Crystal; Symmetry; System; experiment; Theory; Remark; Result
AlN with 33.3% cation-site Gd doping in the layered-hexagonal (h-BN-type) phase, layers held planar; -; clamped to the wurtzite phase's (0001) plane at +1% biaxial strain, one quasi-random Al32Gd16N48 cell; -; r2SCAN+rVV10; not checked against measurements; "lattice constant a 3.383 angstrom; c-axis lattice parameter 4.981 angstrom"
wurtzite AlN with Mg on 16.7% of the cation sites and Ti on 16.7% of the cation sites; -; (0001) film at 0% biaxial strain, one quasi-random Al32Mg8Ti8N48 cell; -; LDA; not checked against measurements; "lattice constant a 3.168 angstrom; c-axis lattice parameter 4.959 angstrom"
perovskite CaTiO3:Y,Ta (1 Y_Ti + 1 Ta_Ti per 8 f.u.); -; lowest arrangement found, stress-free, space group P1, pseudocubic axes a ≤ b ≤ c; -; LDA; not checked against measurements; "a 3.818 angstrom; cell parameter along the b axis 3.819 angstrom; c-axis lattice constant 3.838 angstrom; cell volume divided by the number of formula units 55.93 Å3; mean octahedron–anion–octahedron bond angle 149.7 degrees; maximum lattice angle deviation from 90° 1.6 degrees"
wurtzite AlN with La on 25% of the cation sites, with the dopants confined to every second basal plane; -; stress-free, Al36La12N48 cell; -; r²SCAN; not checked against measurements; "lattice constant a 3.313 angstrom; c-axis lattice parameter 5.397 angstrom"
polar o-Hf0.5Zr0.5O2 with 3.12% of the cations replaced by Mg and 1.56% of the O sites left vacant as compensation; -; (001) film at +1% biaxial strain, one quasi-random Zr16Hf15MgO63 cell; -; GGA-PBEsol; not checked against measurements; "lattice constant a 5.286 angstrom; unit-cell edge b 5.083 angstrom; c-axis lattice parameter 5.037 angstrom"
wurtzite AlN:Y with 16.7% cation substitution and Y columns running along the c axis; -; stress-free, Al40Y8N48 cell; -; LDA; not checked against measurements; "lattice constant a 3.206 angstrom; c-axis lattice parameter 5.018 angstrom"
w-AlN with Ca at 6.25% of the metal sites and charge-balancing vacancies at 2.08% of the N sites; -; stress-free, one quasi-random Al45Ca3N47 cell; -; LDA; not checked against measurements; "lattice constant a 3.131 angstrom; c-axis lattice parameter 4.958 angstrom"
rock salt Ga0.75Sc0.25N with compensating vacancies on 2.08% of the cation sites and compensating vacancies on 2.08% of the N sites; -; stress-free, one quasi-random Ga35Sc12N47 cell; -; r2SCAN+rVV10; -; lattice constant a 4.297 angstrom
orthorhombic NbNiTe5; Cmcm, No. 63; axes a < b < c; a = 3.656, b = 13.075, c = 15.111 Å (X-ray diffraction, on the paper's own axes); r²SCAN; without dispersion, so weakly bound layers or chains may lie too far apart; "a 3.712 angstrom; unit-cell edge length b 13.873 angstrom; c-axis lattice parameter 15.141 angstrom"
sphalerite-type Al0.83Sc0.17N with La occupying 4.17% of the cation sublattice; -; stress-free, one quasi-random Al38Sc8La2N48 cell; -; r²SCAN; not checked against measurements; lattice constant a 4.503 angstrom
rutile-based superlattice of TiO2 and SiO2 layered parallel to the (100) plane; -; 1 and 1 cation planes in turn, stress-free, space group Cmmm, the ideal rutile cell's axes; -; GGA-PBEsol; not checked against measurements; "a 4.431 angstrom; cell parameter along the b axis 4.431 angstrom; c-axis lattice constant 2.783 angstrom; cell volume divided by the number of formula units 27.32 Å3; maximum lattice angle deviation from 90° 0.5 degrees"
perovskite SrTiO3 with 1 Ga for Ti and 1 Nb for Ti in 4 formula units; -; lowest arrangement found, stress-free, space group P4/m, pseudocubic axes a ≤ b ≤ c; -; LDA; not checked against measurements; "a 3.854 angstrom; cell parameter along the b axis 3.854 angstrom; c-axis lattice constant 3.912 angstrom; cell volume divided by the number of formula units 58.12 Å3; mean octahedron–anion–octahedron bond angle 171.0 degrees"